Computed values

## AuCuF6 (R-3)
r2SCAN+SOC results
formation energy: -1.4 eV per atom

## In₄Al₃NP₆ (R3m), in the unit cell of Ga₄Al₃NP₆
vdW-DF-cx results
remark: doubtful: the gap is so narrow that the bands may be crossed or inverted
computed minimum direct energy gap: 0.079 eV

## Ag₂In₂Se₃S (Pm)
PBEsol results
computed band gap Eg: 0.0 eV

## CsVSe₂ (C2/c)
PBEsol results
volume per atom: 32 Å³/atom

## BaPbWO₆ (P312)
HISS results
computed band gap Eg: 3.3 eV

## Ta₃Pt₄ (I4/mmm)
HISS results
computed band gap Eg: 0.0 eV

## fluorite CaF₂, -1% [110] uniaxial strain
PBEsol results
remark: without LO-TO splitting
highest-frequency Γ mode without LO–TO splitting: 323 cm^-1
experiment: unstrained CaF2 (fluorite, Fm-3m): highest zone-centre phonon 323 cm⁻¹ (single crystal, 300 K, Raman spectroscopy)

## Sc₂TiSiC (P4/mmm)
PBEsol results
wavenumber of the lowest-lying optical phonon at the Brillouin zone centre (negative if imaginary): 139.6 cm^-1

## RbSnInBr₆ (P312)
optPBE-vdW results
volume per atom: 39 Å³/atom

## SnPb₃SSe₃ (R3m)
PBEsol results
crystallographic density Dx: 7.703 g cm⁻³
average nearest-neighbor distance: 2.988 angstrom
a: 4.252 angstrom
unit-cell edge length c: 41.68 angstrom
mean bond length between the Pb site and its 6 nearest neighbours: 3.017 angstrom

## H₂AlCoO₄ (Cm)
r2SCAN+rVV10 results
volume per atom: 8 Å³/atom

## Cd₆Zn₂SSe₇ (P3m1)
BEEF-vdW results
effective mass of electrons: 0.07 m_e

## Hg₂Zn₂Se₃Te (C2)
Stillinger-Weber (force field) results
volume per atom: 27 Å³/atom

## anti-CdI2-type Ti₂O (P3̄m1)
r²SCAN results
a: 2.953 angstrom
unit-cell edge length c: 4.810 angstrom
crystallographic density Dx: 5.108 g cm⁻³
average nearest-neighbor distance: 2.139 angstrom
experiment: a = 2.96 Å (anti-CdI2 type, 298 K), density 5 g/cm³ (hexagonal, X-ray density)

## Y2Pt3Cu (R-3m)
r²SCAN results
electronic DOS in a window of about ±0.2 eV centered on the Fermi energy: 0.506 states/eV per atom
intraband plasma frequency ωp (isotropic average): 4.086 eV
basal-plane Drude plasma energy ħω_p: 3.544 eV
Drude plasma energy ħω_p along the c axis: 4.996 eV
orientation-averaged ρλ product: 14.25 10⁻¹⁶ Ω m²
basal-plane ρλ: 18.75 10⁻¹⁶ Ω m²

## BaPdNiAl (R3m)
r²SCAN results
ρλ along the c-axis: 44.49 10⁻¹⁶ Ω m²